Crystal, Symmetry, Case, Theory, Remark, Result, lab value
Ni6Se, R-3m, -, GGA-PBEsol, -, DOS within ~0.2 eV of E_F 1.131 states/eV per atom, -
AlB2-type CrB2, P6/mmm, +3% biaxial strain in the (0001) plane, vdW-DF-cx, -, DOS within ~0.2 eV of E_F 0.837 states/eV per atom; average Fermi velocity 2.803 10⁵ m/s; DOS spin polarization near E_F 38.58 %; max. atomic spin moment m_s 0.286 Bohr magnetons, "unstrained CrB2 (hexagonal C32 (AlB2-type), P6/mmm): ordered moment = 0.5 μB (single crystal, for Cr, neutron scattering)"
Ti2SSe3, -, sheet, r²SCAN, -, DOS within ~0.2 eV of E_F 0.206 states/eV per atom, -
TiCo4Cu, F-43m, -, GGA-PBEsol, -, DOS within ~0.2 eV of E_F 1.345 states/eV per atom; DOS spin polarization near E_F -61.96 %; Voigt–Reuss–Hill shear modulus 83.89 GPa; VRH Young's modulus 219.4 GPa; elastic stiffness constant C11 282.9 GPa; elastic stiffness constant C12 144.1 GPa, -
Au7Cu, I4/mmm, -, DFT-LDA, doubtful, DOS within ~0.2 eV of E_F 0.266 states/eV per atom, -
Ti2NbSb, Ama2, -, v2-sregTM, -, DOS within ~0.2 eV of E_F 1.395 states/eV per atom, -
Mo2Co3Al, Cmmm, -, GGA-PBEsol, -, DOS within ~0.2 eV of E_F 0.805 states/eV per atom, -
MoMnCrO6, P312, -, r²SCAN, not the ground state, DOS within ~0.2 eV of E_F 0.213 states/eV per atom; DOS spin polarization near E_F 99.97 %; max. atomic spin moment m_s 3.370 Bohr magnetons, -